{"compound": "hexagonal sodium lithium bismuth oxide (Na2LiBiO4)", "space_group": "P-6m2", "method": "PBE", "E_form [eV per atom]": -1.11}
{"compound": "zinc-blende InSb", "space_group": "F-43m", "method": "PBEsol", "B0 [GPa]": 43, "lab value": "bulk modulus = 47 GPa (zincblende)"}
{"compound": "hexagonal lithium arsenide (Li3As)", "space_group": "P6/mmm", "method": "LDA", "remark": "without LO-TO splitting", "highest-frequency Γ mode without LO–TO splitting [cm^-1]": 511}
{"compound": "tetragonal Fe-Pt-Ni compound FePt2Ni9", "space_group": "P4/mmm", "system": "+1% uniaxial strain along [001]", "method": "PBE", "near-Fermi-level density of states (DOS, window half-width ≈ 0.4 eV) [states/eV per atom]": 1.279, "spin polarization near the Fermi level [%]": -55.04, "largest single-site spin moment (m_max) [μ_B]": 2.911, "strain energy per atom [meV per atom]": 0.408, "stress along the uniaxial loading direction (positive for tension) [GPa]": 1.454}
{"compound": "cubic Sn-Sc-In compound Sn2ScIn", "space_group": "Fm-3m", "method": "PET-OMAD-S (machine-learned potential)", "elastic stiffness constant C11 [GPa]": 6.88, "elastic stiffness constant C12 [GPa]": 81.24, "elastic stiffness constant C44 [GPa]": 8.65}
{"compound": "Ta2S5", "space_group": "Cmmm", "system": "at 4.5 GPa", "method": "r2SCAN", "unit-cell parameter a [Å]": 4.827, "unit-cell parameter b [Å]": 14.37, "cell parameter along the c axis [Å]": 4.694, "mass per unit volume [g/cm³]": 5.326, "mean distance to the closest neighbouring atom [Å]": 2.352, "shortest S nearest-neighbour distance [Å]": 2.314}
{"compound": "columbite-type SnO2", "system": "-2.25% uniaxial strain along [100]", "method": "PBEsol", "remark": "without LO-TO splitting", "highest-frequency Γ mode without LO–TO splitting [cm^-1]": 718, "lab value": "unstrained SnO2 (rutile, P42/mnm): highest zone-centre phonon = 782 cm⁻¹ (single crystal, B2g, Raman active)"}
{"compound": "HfSnSe2S2", "system": "ultrathin sheet, -1.6% uniaxial strain in its plane, at right angles to a shortest lattice vector", "method": "PBE", "remark": "doubtful", "WF [eV]": 6.01}
{"compound": "orthorhombic Fe-Ni compound FeNi2", "space_group": "Fmmm", "method": "PBE", "unit-cell parameter a [Å]": 3.556, "unit-cell parameter b [Å]": 3.558, "cell parameter along the c axis [Å]": 10.59, "mass per unit volume [g/cm³]": 8.592, "mean distance to the closest neighbouring atom [Å]": 2.503, "lab value": "FeNi2 (awaruite, Pm-3m): density = 8.1 g/cm³ (natural mineral, specific gravity, minor Co, S and SiO2)"}
{"compound": "SnMoS4", "space_group": "Imma", "method": "PBE", "near-Fermi-level density of states (DOS, window half-width ≈ 0.4 eV) [states/eV per atom]": 0.495}
{"compound": "GaS", "system": "sheet, +1.5% biaxial strain in its plane", "method": "PBE", "calculated VBM–CBM gap [eV]": 2.06}
{"compound": "CuScW2O8", "space_group": "P2", "method": "PBE", "cell volume per atom [Å³/atom]": 11.7}
{"compound": "CuBr-IV", "space_group": "P4/nmm", "method": "PET-MAD-S 1.6+D3(BJ) (machine-learned potential)", "E_form [eV per atom]": -0.43, "lab value": "CuBr (F-43m): formation enthalpy = -106 kJ/mol (at 298 K, by solution calorimetry)"}
{"compound": "Cs2AgSbBr6 double perovskite", "system": "-3% biaxial strain in the (001) plane, other dimensions held", "method": "HSE06@PBE", "calculated VBM–CBM gap [eV]": 1.36, "lab value": "unstrained Cs2AgSbBr6 (double perovskite, Fm-3m): band gap = 1.64 eV (indirect)"}
{"compound": "trigonal HfSn3S7Se", "space_group": "P3m1", "method": "PBE+D3(BJ)", "E_form [eV per atom]": -0.77}
{"compound": "La2Ni2In", "space_group": "P4/mbm", "method": "PBEsol", "near-Fermi-level density of states (DOS, window half-width ≈ 0.2 eV) [states/eV per atom]": 0.659}
{"compound": "trigonal cadmium mercury zinc sulfide (CdHgZnS3)", "space_group": "P3m1", "method": "LDA", "remark": "without LO-TO splitting", "highest-frequency Γ mode without LO–TO splitting [cm^-1]": 336}
{"compound": "MoWO6", "space_group": "Amm2", "system": "-1.6% biaxial strain in the (001) plane", "method": "PBE", "cell volume per atom [Å³/atom]": 14.2}
{"compound": "tetragonal cadmium gallium aluminum selenide (CdGaAlSe4)", "space_group": "I-4", "method": "r2SCAN", "cell volume per atom [Å³/atom]": 26.1}
{"compound": "chromium selenide (Cr3Se4)", "system": "ultrathin sheet, +2% uniaxial strain along a shortest lattice vector", "method": "HSE06", "remark": "doubtful: the cells may be in different spin or electronic states, so their differences needn't come from the stated change", "calculated VBM–CBM gap [eV]": 0.00}
{"compound": "tetragonal Hf4CN3", "space_group": "I4/mmm", "system": "at 16 GPa", "method": "r2SCAN", "cell volume per atom [Å³/atom]": 11.1}
{"compound": "hexagonal tungsten molybdenum selenide (WMoSe4)", "space_group": "P-6m2", "system": "+3% biaxial strain in the (0001) plane", "method": "HSE06", "calculated VBM–CBM gap [eV]": 1.03, "lab value": "Mo0.5W0.5Se2 (monolayer, P63/mmc): optical gap = 1.65 eV (monolayer, 12 K, photoluminescence)"}
{"compound": "trigonal SnSiGe2", "space_group": "P3m1", "system": "+3% biaxial strain in the (0001) plane, other dimensions held", "method": "LDA", "remark": "without LO-TO splitting", "highest-frequency Γ mode without LO–TO splitting [cm^-1]": 339}
{"compound": "alpha-Co", "space_group": "P6_3/mmc", "method": "r2SCAN", "cell volume per atom [Å³/atom]": 10.6, "lab value": "volume = 11.07 Å³/atom (diffraction)"}